First-principles data

Q: What does r2SCAN+rVV10 give for C₁₈H₂₂N₂O₆ [No. 5]?
A: The splitting of the top two valence bands is 0.56 eV.

Q: What does r2SCAN meta-GGA give for CoFe₇ [No. 10]?
A: The net magnetization is 2.54 T and the spin polarisation at the Fermi level is -60 %.

Task: estimate the r2SCAN+rVV10 result for FeS₆Ta₂ [No. 8].
Answer: convex hull distance ΔE_hull 42 meV atom⁻¹, E_coh per atom 5.41 eV per atom, D_calc 6.13 g cm⁻³ and energy of formation including the spin-orbit interaction -0.950 eV per atom

Task: estimate the r2SCAN shifted to the HSE06 gap result for In₂O₇Ti₂ [No. 12].
Answer: RI at 589 nm (32° from the c axis) 2.00, n (E ∥ b, λ = 589 nm) 2.02 and n(589 nm) at 21° from the a axis 2.06

Q: What does r2SCAN+rVV10 give for C₆H₁₈Cl₃InO₃S₃ [No. 2]?
A: The per-atom electron population of the occupied Cl(3p) states is 5.6 and the occupied Cl 3p band centre relative to the VBM is -1.15 eV.

Q: What does r2SCAN meta-GGA give for PtPu₂ [No. 62]?
A: The mean atomic volume is 25.5 Å³/atom.

Q: What does r2SCAN meta-GGA give for BaCsS₄Ta [No. 11]?
A: The r²SCAN bandgap excluding SOC is 3.00 eV.

Task: estimate the r2SCAN+U+rVV10 shifted to the HSE06 gap result for C₁₀H₂₂MnN₄O₁₆P₄ [No. 2].
Answer: n(589 nm) at 35° from the a axis 1.57, RI at 589 nm (31° from the c axis) 1.68 and principal refractive index at 589 nm (45° from b) 1.71

Q: What does r2SCAN with spin–orbit coupling give for AsF₆I₂ [No. 12]?
A: The band gap Eg including spin-orbit coupling (r2SCAN) is 0.64 eV.

Q: What does r2SCAN meta-GGA give for As₂HfP₂Zr₃ [No. 156]?
A: The calculated Eg (with SOC) is 0.00 eV.

Q: What does r2SCAN+U give for AlO₃V [No. 11]?
A: The a-axis electron effective mass is 2.5 mₑ, the electron effective mass perpendicular to the ab plane is 21 mₑ and the electron m* (∥ b) is 33 mₑ.

Task: estimate the r2SCAN meta-GGA result for Al₂Ti₉Zn [No. 123].
Answer: magnetic moment per atom 0.00 μB/atom

Q: What does r2SCAN meta-GGA give for ordered Hf₁.₅Zr₀.₅Al [No. 42]?
A: The density of electronic states at εF is 0.89 per eV per atom.

Q: What does r2SCAN meta-GGA give for Y4Mg3Zn [P4/mmm]?
A: The mean imaginary dielectric constant ε₂ due to interband transitions at wavelengths of 800 to 2500 nm is 25.

Task: estimate the r2SCAN meta-GGA result for FeHfMgSc [No. 99].
Answer: bare intraband plasma frequency ħω_p 3.14 eV, minimum unscreened ħω_p over polarizations 2.44 eV, lowest-energy plasmon 13.51 eV, solar absorptance αs (opaque) 44 %, luminous transmittance T_lum for a 10 nm thin film 23 % and bandwidth of hyperbolic dispersion 0.00 eV

Task: estimate the r2SCAN meta-GGA result for H₈Rb₃Re [No. 121].
Answer: mean atomic volume 14.8 Å³/atom

Task: estimate the r2SCAN+U result for CaO₂₀P₄V₄ [No. 2].
Answer: mean Ca Bader volume 10.8 Å³, mean V Bader volume 6.6 Å³, mean P Bader volume 2.8 Å³ and mean O Bader volume 14.5 Å³

Q: What does r2SCAN meta-GGA give for AlMoV₂ [No. 123]?
A: The mean atomic volume is 14.4 Å³/atom.

Task: estimate the r2SCAN meta-GGA result for AgZn5Al6 [Cmmm].
Answer: shortest Zn–Al bond length 2.77 Å and shortest Ag–Al bond length 2.81 Å

Task: estimate the HSE06 hybrid DFT result for Al3B28 [P1].
Answer: calculated VBM–CBM gap 0.00 eV

Q: What does r2SCAN with spin–orbit coupling give for Br₅Fr₂Na₃ [No. 12]?
A: The spin splitting ΔEVB is 0.00 meV, the k-linear spin-splitting coefficient of the valence band is 0.00 eV Å, the conduction-electron spin splitting is 0.00 meV and the spin-splitting parameter α of the conduction band is 0.00 eV Å.

Q: What does r2SCAN meta-GGA give for Sc4Pt3 [R-3m]?
A: The bandwidth of hyperbolic dispersion is 0.00 eV and the mean imaginary dielectric constant ε₂ due to interband transitions at wavelengths of 800 to 2500 nm is 37.

Q: What does r2SCAN meta-GGA give for AlGeMn [No. 62]?
A: The plasma frequency is 3.88 eV, the rms electron group velocity at EF is 4.78 ×10⁵ m/s, the bulk resistivity × electron mean free path is 16.7 ×10⁻¹⁶ Ω m², the min. plasma freq. is 2.75 eV, the largest intraband plasma frequency is 5.05 eV and the resistivity scaling figure of merit ρλ for the best axis is 10.6 ×10⁻¹⁶ Ω m².

Task: estimate the r2SCAN meta-GGA result for La₃Si₄Zn₂ [No. 12].
Answer: interband ε2 at 0.5 eV 28, interband ε2 at 0.75 eV 25, interband ε2 at 1 eV 27, interband ε2 at 1.25 eV 26, interband ε2 at 1.5 eV 25 and interband ε2 at 2 eV 15

Q: What does HSE06 hybrid DFT give for Ag₃Br₂Cl₆Co [No. 2]?
A: The magnitude of the largest Co magnetic moment within atomic spheres is 2.67 μ_B, the magnitude of the largest Ag magnetic moment within atomic spheres is 0.36 μ_B and the magnitude of the largest Cl magnetic moment within atomic spheres is 0.15 μ_B.

Task: estimate the r2SCAN+rVV10 result for NbPd3Se4 [P-43m].
Answer: absorption cross section per unit volume of a small sphere in water from 400 to 700 nm 16 μm²/μm³ and absorption cross section per unit volume of a small sphere in water from 700 to 1350 nm 13 μm²/μm³

Q: What does r2SCAN meta-GGA give for V3Ru2Rh [P4/mmm]?
A: The T_Curie is 607 K, the mean-field transition temperature TMF is 719 K, the Weiss constant θ is 719 K and the magnon bandwidth W is 612 meV.

Task: estimate the r2SCAN meta-GGA result for Gd₂PdPt₃Sn₂ [No. 156].
Answer: magnetic moment per atom 1.80 μB/atom

Task: estimate the r2SCAN meta-GGA result for Ga₃LaPt₄Sr₂ [No. 115].
Answer: interband ε2 at 3 eV 8.8 and interband ε2 at 5 eV 7.2

Q: What does r2SCAN meta-GGA give for AsNOU₂ [No. 156]?
A: The interband ε2 at 3 eV is 9.7 and the interband ε2 at 5 eV is 5.6.

In the lab, KNO2 (Cm) shows a volume of 18.41 Å³/atom (diffraction).
Task: estimate the r2SCAN meta-GGA result for KNO₂ [No. 8].
Answer: mean atomic volume 18.1 Å³/atom

Q: What does HSE06 hybrid DFT give for (C4H6O6)(C4H4N2) [P1]?
A: The calculated VBM–CBM gap is 4.37 eV.